Computed values

carbon disulfide (CS2) (P42/mnm) | r2SCAN+D3(BJ) | volume 27 Å³/atom
TlIF6 (R-3m) | DFT-LDA | volume 16 Å³/atom
TaPt5 (P-62m) | PET-OMAD-S (machine-learned potential) | volume 15 Å³/atom
CrNi2Al3 (P4/mmm), (001)-plane biaxial strain: -2% | DFT (r2SCAN) (remark: not the ground state) | volume 12 Å³/atom
HfCdMg2 (P4/mmm) | DFT-LDA | volume 20 Å³/atom
UOsGa5 (P4/mmm), (100)-plane biaxial strain: +2% | DFT (PBEsol) | volume 18 Å³/atom
Ti5CrMn6 (Immm), -3% uniaxial strain along [010] | DFT (PBEsol) | volume 12 Å³/atom
zirconium disilicide (ZrSi2) (P6422) | DFT (PBEsol) | volume 16 Å³/atom [observed: ZrSi2 (Cmcm): volume 16.79 Å³/atom (diffraction)]
SbGa4PAs4 (R3m) | DFT (r2SCAN) | volume 24 Å³/atom
YScO4 (Cm), (001)-plane biaxial strain: -0.5% | DFT (PBEsol) | volume 11 Å³/atom
NbRuIrCu (Pmmm), (001)-plane biaxial strain: -1.2% | revTPSS | volume 14 Å³/atom
Pt3Fe4 (I4/mmm) | MACE-MPA-0 (machine-learned potential) | volume 14 Å³/atom
SrOsFeSe6 (P-31m) | DFT (PBEsol) (remark: not the ground state) | volume 22 Å³/atom
CoAu6Al (P4/mmm) | DFT (PBEsol) (remark: not the ground state) | volume 16 Å³/atom
C4H6Te2 (Fdd2) | PET-OMAD-S+D3(BJ) (machine-learned potential) | volume 13 Å³/atom
B7N3P3As (Imm2), +2.4% uniaxial strain along [001] | DFT (PBEsol) | volume 9 Å³/atom
Mg3BeN2O (P4/mmm) | TM | volume 10 Å³/atom
oxammite (C2H10N2O5), (100)-plane biaxial strain: +0.8% | SevenNet-0+D3(BJ) (machine-learned potential) | volume 8 Å³/atom [observed: unstrained C2H10N2O5 (P21212): volume 8.27 Å³/atom (diffraction)]
Ga2S2Te (I41md), -0.5% strain applied along the [100] axis | SevenNet-l3i5 (machine-learned potential) | volume 27 Å³/atom
TiVCr2N4 (Pmm2), at 4.5 GPa | DFT (PBEsol) (remark: doubtful) | volume 9 Å³/atom
InB4P4Sb (R3m) | PET-OMAD-S (machine-learned potential) | volume 15 Å³/atom
AuAg4CuSn4 (Pm), (100)-plane biaxial strain: +0.5% | SevenNet-l3i5 (machine-learned potential) | volume 22 Å³/atom
MgBeSi2As4 (I-4), -2% biaxial strain in the (001) plane | DFT (r2SCAN) | volume 21 Å³/atom
MnP-type PdSi (Pnma) | hybrid DFT (HSE06) | volume 15 Å³/atom [observed: volume 14.51 Å³/atom (diffraction)]